First-principles data

GLLB-SC run on ScBCO, isolated sheet finished: computed smallest direct gap = 1.717 eV
PBEsol run on Pt3Ge2 [Cmcm], -2.4% uniaxial strain along [010] finished: density of states within about 0.2 eV of the Fermi level = 0.399 states/eV per atom, energy relative to the unstrained cell = 4.210 meV/atom, uniaxial stress, positive in tension = -3.277 GPa
r2SCAN run on RuCo5O8 [#8] finished: largest spin moment on one atom = 2.630 μB
PBE run on M'-YTaO4, initial space group P2/c (remark: doubtful: it includes the strain energy of another functional's geometry) finished: energy of formation = -3.34 eV per atom [observed: formation enthalpy -2067 kJ/mol, or -3.571 eV/atom (M' monoclinic, powder, 298 K, oxide melt solution calorimetry with literature oxide enthalpies)]
PBE0@PBE run on BiCl3, isolated sheet finished: computed band gap = 5.07 eV
LDA run on CdZnO2 [#156], -2.25% biaxial strain in (0001), no Poisson relaxation finished: lowest optical phonon at the zone centre (negative if imaginary) = 50.46 cm⁻¹
r2SCAN run on GeBi3InTe7 [#156] (remark: doubtful: it includes the strain energy of another functional's geometry) finished: energy of formation = -0.23 eV per atom
PET-OMAD-S+D3(BJ) (machine-learned potential) run on Hf3Se2S4 [#2] finished: bulk modulus = 45 GPa
PBEsol run on Al4PAs3 [#25] (remark: doubtful) finished: hole mass (harmonic mean over directions) = 0.259 m_e
r2SCAN run on LiBiO3 [#167], at a pressure of 7.5 GPa finished: change in volume = -5.202 %
LDA run on PdPtSi [#189] finished: volume = 13.9 Å³ per atom
PBEsol run on hcp Pd, under biaxial strain of -1% in the (10-10) plane (remark: without LO-TO splitting) finished: top optical phonon = 231 cm⁻¹